formula; space group; system; experimental value; method; mean atomic volume [A^3/atom]
Ta₅Nb₄; I4/mmm, no. 139; -1.5% strain applied along the [001] axis; -; DFT-PBEsol; 18
Ga₄Si₃GeO₁₄; R3̄m, no. 166; -; -; MACE-MPA-0 (machine-learned potential); 9
CdLaAu2Zn2; P-3m1; +0.75% uniaxial strain along [11-20]; -; SevenNet-0 (machine-learned potential); 21
ZrSnSi₂O₈; I4̄, no. 82; (001) in-plane biaxial strain of +1.5%; -; DFT (r2SCAN); 10
SrPbGe₂O₆; Fm3̄m, no. 225; -0.75% strain applied along the [111] axis; -; DFT-PBEsol; 11
Ba₂CdSeO₆; Fm3̄m, no. 225; -; -; DFT (r2SCAN); 14
Ga₂Y₃N₅; C2/m, no. 12; -; -; DFT (r2SCAN); 13
Mg₆GeO₈; Fm3̄m, no. 225; (001) in-plane biaxial strain of +0.8%; -; rigid-ion Morse (force field); 10
ScHf₃C₂Te₂; P3m1, no. 156; -; -; DFT (r2SCAN); 18
Ta₃W₂Mo₃; Immm, no. 71; +2.4% strain applied along the [010] axis; -; DFT-PBEsol; 16
1T-PdSe₂; -; +1.2% strain applied along the [0001] axis; unstrained PdSe2 (Pbca): volume 21.20 Å³/atom (diffraction); revTPSS; 20
Nb8Si; I4/mmm; -; -; hybrid DFT (HSE06); 17